Simulation summary

(010)-oriented Li2PdO2 surface [Immm], slab thickness = 5.7 Å by DFT-PBEsol -> electron affinity (EA) 3.1 eV
Mo4Te7Se, two-dimensional crystal by DFT-PBE (remark: doubtful) -> electron affinity (EA) 3.9 eV
(11-20)-oriented LiMnS2 surface [R-3m], slab thickness = 7.0 Å by DFT-PBE (remark: not the ground state) -> electron affinity (EA) 4.7 eV
AlSb [F-43m], (110) surface, 17.4 Å film by HSE06@PBE -> electron affinity (EA) 3.9 eV; vs lab value: electron affinity = 3.65 eV (single crystal, (110) face, photoelectric threshold minus gap)
In3Ga3Se4Te2 [Cm], two-dimensional crystal, 1L by PBE+D3(BJ) (remark: doubtful) -> electron affinity (EA) 4.1 eV
In3AlGa2Se6, two-dimensional crystal by HSE06@PBE (remark: doubtful) -> electron affinity (EA) 4.3 eV
(001)-oriented magnesium dicarbide surface [I4/mmm], slab thickness = 14.1 Å by SCAN -> electron affinity (EA) 4.6 eV
Al2SeS [R3m], two-dimensional crystal, 1L by HSE06@PBE (remark: doubtful) -> electron affinity (EA) 3.8 eV
Bi3SbTe6, two-dimensional crystal by DFT-PBE -> electron affinity (EA) 4.3 eV
(010)-oriented silicon(IV) oxide surface [Cc], slab thickness = 12.8 Å by DFT (LDA) -> electron affinity (EA) 4.9 eV; vs lab value: SiO2 (phase not stated): electron affinity = 0.9 eV
(100)-oriented monoclinic gallium sesquioxide surface, slab thickness = 5.9 Å by HSE06@PBE -> electron affinity (EA) 4.2 eV; vs lab value: electron affinity = 4 eV (single crystal, (100) face, photoemission spectroscopy)
(100)-oriented potassium chloroaurate surface [I4/mcm], slab thickness = 10.6 Å by HSE06@PBE -> electron affinity (EA) 5.0 eV
(110)-oriented indium monophosphide surface, slab thickness = 6.2 Å by HSE06@PBE -> electron affinity (EA) 4.4 eV; vs lab value: electron affinity = 4.4 eV ((110) face, derived from the photoelectric threshold)
Li2Mo6P3Cl3 [Pm], two-dimensional crystal, 1L by DFT (LDA) (remark: doubtful) -> electron affinity (EA) 4.1 eV
chalcopyrite AgGaS2 [I-42d], (110) surface, 10.0 Å film by r2SCAN+D4 -> electron affinity (EA) 4.1 eV
titanium(IV) oxide, film, in (001) orientation,, slab thickness of about 9 Å by PW91 -> electron affinity (EA) 4.0 eV